Simulation summary

Formula & Symmetry & System & Method & Remark & Calculated direct gap E_g,dir [eV] & experiment \\
\hline
ε-InSe & - & two-dimensional crystal, 2 ML & HSE06@PBE & - & 1.691 & InSe (P-6m2): optical gap 1.9 eV (film, 2 layers, 300 K, photoluminescence) \\
tetragonal ordered Si₀.₅Ge₀.₅C & P4̄m2, tetragonal & - & HSE06@PBE & - & 2.339 & - \\
Si & - & (111) surface plane, hydrogen-terminated film, 6.3 Å thick & rSCAN & - & 2.329 & bulk Si (Fd-3m): smallest direct gap 3.3 eV (approximate direct optical transition threshold) \\
delta-GaSe & P6₃mc, hexagonal & two-dimensional crystal, 1L & HSE06+D3(BJ) & - & 3.049 & GaSe (P63mc): band gap 3.5 eV (film, 1 layer, 77 K, scanning tunnelling spectroscopy) \\
scheelite-type ZrSiO₄ & - & (101) surface plane, 12.9 Å thick film & DFT (PBEsol) & - & 3.635 & - \\
rock-salt PbSe & Fm3̄m, cubic & (110) surface plane, 19.8 Å thick film & DFT (PBEsol) & doubtful: the gap is so narrow that the bands may be crossed or inverted & 0.069 & bulk PbSe (rocksalt, Fm-3m): smallest direct gap 0.29 eV (300 K) \\
layered hexagonal AlN & - & (101̄0) surface plane, 11.5 Å thick film & DFT (PBE) & - & 1.762 & AlN (F-43m): smallest direct gap 5.93 eV (film, spectroscopic ellipsometry) \\
orthorhombic BiPO₄ & Cmcm, orthorhombic & (001) surface plane, 10.8 Å thick film & MS2 & - & 4.158 & - \\
HfO₂ & - & thin film exposing the (001) face, ~8 Å thick, outermost Hf replaced by W & DFT (PBEsol) & - & 0.350 & - \\
tetragonal YSc₂InN₄ & I4̄m2, tetragonal & (100) surface plane, 11.5 Å thick film & RPBE & - & 1.064 & - \\
monoclinic Tl₄O₃ & P2₁/m, monoclinic & - & DFT-LDA & - & 0.806 & - \\
orthorhombic InS & Pnnm, orthorhombic & - & PBEsol0 & - & 2.786 & smallest direct gap 2.45 eV (single crystal, 290 K, electroreflectance) \\